In5 La6 Zn1 (space group No. 65), (010) face, thickness t = 16.4 Å
functional: AM05
remark: doubtful: the cells may differ in a second way, such as a distortion that only some of them made, so their differences needn't come from the stated change
density of states within about 0.2 eV of the Fermi energy: 0.705 states/eV per atom

O6 Rb1 Sc1 Se2 (space group No. 186)
functional: hybrid DFT (HSE06)
lattice parameter along the a axis: 5.609 angstrom
c lattice constant: 12.69 angstrom
experiment: a = 5.593, c = 12.233 Å (298 K, diffraction)

Ba3 Cu2 Fe2 O5 Se2 (space group No. 139)
functional: DFT-PBEsol
remark: not the ground state
lattice parameter along the a axis: 3.964 angstrom
c lattice constant: 28.30 angstrom

In2AlSb3 (space group Pmmn), (100) surface, 12.5 Å film
functional: DFT-PBEsol
density of states within about 0.2 eV of the Fermi energy: 0.432 states/eV per atom